DFT results

Crystal; Symmetry; expt.; Method; Mean atomic volume [Å³ per atom]
NiAg₂Cu₃; #10; -; SevenNet-l3i5 (machine-learned potential); 13.8
AgGaZn₅; #123; -; N12; 16.3
rock-salt TiN; #225; volume 9.51 Å³/atom (diffraction); PBEsol; 9.3
CaCu₄Cd; #216; -; r2SCAN; 15.4